Computed values

DFT-r2SCAN predicts that ZnSc$_3$Ga$_5$TiO$_{15}$ [C2/m] has a ρ$_{calc}$ of 4.89 g/cc, an E$_{hull}$ (compound itself excluded from the hull) of 25 meV per atom and an atomization energy per atom of 5.72 eV/atom. DFT-r2SCAN gives TaMn$_6$Si$_6$ [P6/mmm] a bulk modulus B of 181 GPa. DFT-r2SCAN gives the (10-13) surface of LuReC2 [P63/mmc] a vacuum work function of 3.2 eV. DFT-PBEsol gives Sc$_5$Ir$_4$Sn [P4/m] a cell volume per atom of 17 Å^3/atom. DFT-r2SCAN gives the (101) face of PbPa$_2$O$_6$ [Immm] a surface energy per unit area of 0.6 J m-2. r2SCAN+rVV10 gives Zr$_3$Cd$_2$B$_4$ [P$\bar{3}$m1] (face: (0 0 1)) an A({0001})/A$_{total}$ from the Wulff construction of 40 %. DFT-r2SCAN gives Hf$_5$C$_4$S$_2$ [P$\bar{3}$m1] a formation energy of -1.2 eV/atom. DFT-PBEsol gives the (10$\bar{1}$0) face of Zr$_4$SnB$_2$N$_2$ [P6$_3$mc] a vacuum work function of 3.5 eV. DFT-r2SCAN gives PtCu$_2$Be$_8$Zn [R3m] a cell volume per atom of 9 Å^3/atom. r2SCAN+U predicts that CuScTi$_{10}$O$_{22}$ [C2/m] has a calculated smallest valence-to-conduction band separation at the same k-point of 0.29 eV. DFT-HSE06 gives Na10YSb9Te20 [C2/c] a bandgap calculated with spin–orbit coupling (SOC) of 1.27 eV. DFT-r2SCAN gives Ni$_3$IrSe$_8$ [R$\bar{3}$] a cell volume per atom of 18 Å^3/atom. DFT (LDA) predicts that Rh$_4$Pt$_2$Be$_5$ [I4mm] has a bulk modulus B of 254 GPa. DFT-PBEsol gives the (111) surface of W3Ir2ZnC [Fd-3m] a surface energy per unit area of 2.4 J m-2. DFT-r2SCAN gives Sr$_2$LaAl$_2$O$_7$ [I4/mmm] (remark: the magnetic order is undecided) a total magnetic moment per atom of 0.1 μB per atom. DFT-r2SCAN gives Rb$_2$HfO$_3$ [Cmcm] a formation energy of -2.7 eV/atom. DFT-HSE06 predicts that HfSnO$_4$ [Cmmm] has a calculated smallest valence-to-conduction band separation at the same k-point of 4.12 eV and a bandgap calculated with spin–orbit coupling (SOC) of 4.12 eV. r2SCAN+rVV10 predicts that Sr$_3$SiO$_5$ (tristrontium silicate) [P4/ncc] has a cell volume per atom of 14 Å^3/atom. Experiment gives it a volume of 14.32 Å³/atom (diffraction). DFT-r2SCAN predicts that Tl$_3$Hf$_4$Zr$_2$N$_4$ [P6$_3$/mmc] (treated as non-magnetic) has a formation energy of -1.1 eV/atom. DFT-r2SCAN predicts that Li3PSe4 [Pmn21] has a shear modulus G of 11 GPa and a Young's modulus (Y) of 30 GPa. DFT-HSE06 gives Ba$_6$Ca$_2$HgSe$_3$O$_{18}$ [Immm] a calculated energy band gap of 2.6 eV. DFT-r2SCAN predicts that Ba$_4$Ir$_3$Si$_{20}$ [Pm$\bar{3}$n] has a total magnetic moment per atom of 0.0 μB per atom. DFT-PBEsol gives Ba$_5$Sc$_2$Nb$_{14}$O$_{23}$F$_2$ [I4/mmm] a formation energy of -2.7 eV/atom. r2SCAN+rVV10 predicts that Cs$_5$C$_6$ [C222$_1$] has a cell volume per atom of 44 Å^3/atom.